| Formula | Space group | System | Method | Remark | Result | experimental value |
|---|---|---|---|---|---|---|
| vanadium disulfide (VS2) | - | 2D form, -3% in-plane uniaxial strain perpendicular to the shortest lattice vector | PBEsol | - | mean distance to the nearest neighbour 2.312 Å; height between the outermost atoms 2.984 Å; shortest distance from S to its first shell of neighbours 2.312 Å; longest distance from S to its first shell of neighbours 2.333 Å; transverse strain in the plane 0.911 % | - |
| BaFe2S3 | #63 | +0.75% [100] uniaxial strain | PBE | doubtful | longest distance from Fe to its first shell of neighbours 2.175 Å; mean transverse strain -0.212 % | - |
| scandium aluminate (ScAlO3) | #161 | +1% [1-100] uniaxial strain | SCAN | - | hole mass (harmonic mean over directions) 1.085 m_e | - |
| ordered AlAs0.875Sb0.125 | #25 | - | PBEsol | - | calculated smallest direct gap 0.918 eV | - |
| GeScSbSe2Te2 | #119 | -2.4% [001] uniaxial strain | r2SCAN | - | energy relative to the unstrained cell 6.896 meV/atom; uniaxial stress, positive in tension -3.318 GPa | - |
| ordered Ge0.5Sn0.5I2 | - | 2D form | MACE-MPA-0 (machine-learned potential) | - | formation energy -0.59 eV per atom | - |
| Ni2AuSn | #63 | - | vdW-DF-C09 | - | density of states within about 0.2 eV of the Fermi level 0.540 states/eV per atom | - |
| ordered CdSe0.5Te0.5 | #156 | under 2 GPa pressure | PET-OMAD-S (machine-learned potential) | without LO-TO splitting | highest zone-center phonon 187 cm⁻¹ | - |
| LiBi6Se8 | R-3 | - | vdW-DF-cx | - | density of states within about 0.4 eV of the Fermi level 0.417 states/eV per atom | - |
| SrSnZr2O6 | Pmm2 | - | WC | - | formation energy -3.10 eV per atom | - |
| ordered Cd1.5Zn1.5P2 | #215 | - | PBE | - | density 5.099 g/cm³; mean distance to the nearest neighbour 2.568 Å; lattice constant a 5.982 Å; mean distance from the Cd site to its 4 nearest neighbours 2.683 Å | - |
| MgSc2GeO6 | #14 | under 15 GPa pressure | r2SCAN+D3(BJ) | - | electron effective mass 1.97 electron masses | - |
| TaWMoP3 | #8 | - | LAK | - | density of states within about 0.2 eV of the Fermi level 0.479 states/eV per atom | - |
| HfTa2ZrSi4 | #25 | - | rev-vdW-DF2 | - | volume 17.0 Å³ per atom | - |
| GeSi2N4 | #6 | under 10 GPa pressure | B3LYP | - | calculated smallest direct gap 6.001 eV | - |
| Ga3AlSbPAs2 | #6 | - | PBEsol | - | shortest distance from Al to its first shell of neighbours 2.395 Å; longest distance from Al to its first shell of neighbours 2.490 Å | - |
| HfZrTi2O8 | #21 | +1.2% [001] uniaxial strain | PBEsol | - | lattice constant a 5.462 Å; lattice constant b 10.04 Å; lattice constant c 5.561 Å; density 5.371 g/cm³; mean distance to the nearest neighbour 1.979 Å; shortest distance from Zr to its first shell of neighbours 2.029 Å | - |
| L12 Pd3Fe | Pm-3m | -1.2% biaxial strain in the (001) plane | PET-OMat-S (machine-learned potential) | - | volume 14.5 Å³ per atom | - |
| strontium hafnate (SrHfO3) | #127 | - | SevenNet-0 (machine-learned potential) | - | volume 14.0 Å³ per atom | - |
| TiReS3Se | #156 | (0001)-plane biaxial strain: -3% | PBE+D3(BJ) | - | volume 17.3 Å³ per atom | - |
| BaK2S2 | #164 | - | r2SCAN+D3(BJ) | - | electron effective mass 0.36 electron masses | - |
| hexagonal nickel selenide | - | (0001)-plane biaxial strain: -2% | PBE | - | density of states within about 0.2 eV of the Fermi level 0.655 states/eV per atom; energy relative to the unstrained cell 7.236 meV/atom; mean in-plane stress, positive in tension -3.884 GPa | - |
| Hf2TiSiO8 | I-4m2 | +3.6% shear strain between [110] and [001] | LAK | - | electron effective mass 1.81 electron masses | - |
| CdHgSTe | #156 | (0001)-plane biaxial strain: +1.6% | r2SCAN | - | volume 31.2 Å³ per atom | - |
| wurtzite gallium arsenide | - | - | GFN1-xTB (tight binding) | - | lowest optical phonon at the zone centre (negative if imaginary) 47.00 cm⁻¹ | - |
| TiSiC2 | #186 | (0001)-plane biaxial strain: +3% | LDA | - | energy relative to the unstrained cell 25.13 meV/atom; mean in-plane stress, positive in tension 11.40 GPa | - |
| SbBN2 | Pmmn | - | r2SCAN | - | density of states within about 0.2 eV of the Fermi level 0.221 states/eV per atom | - |
| Al6Sb5As | #6 | +1.5% [100] uniaxial strain | PET-MAD-S 1.6 (machine-learned potential) | - | energy relative to the unstrained cell 1.615 meV/atom; uniaxial stress, positive in tension 1.184 GPa | - |
| Tl3Ga3Se5Te | #8 | - | r2SCAN+rVV10 | - | volume 28.5 Å³ per atom | - |
| ordered MnSi0.25Ge0.75 | #146 | (11-20)-plane biaxial strain: +1.5% | PET-OMat-S (machine-learned potential) | - | energy relative to the unstrained cell 4.905 meV/atom; mean in-plane stress, positive in tension 3.901 GPa | - |
| ZrWMo2N4 | #10 | (010)-plane biaxial strain: -1% | PBEsol | - | calculated band gap 0.00 eV | - |
| ordered Cd0.75Mg0.25 | #166 | - | PBEsol | - | volume 21.1 Å³ per atom | Cd0.75Mg0.25 (P63/mmc): volume 21.22 Å³/atom (diffraction) |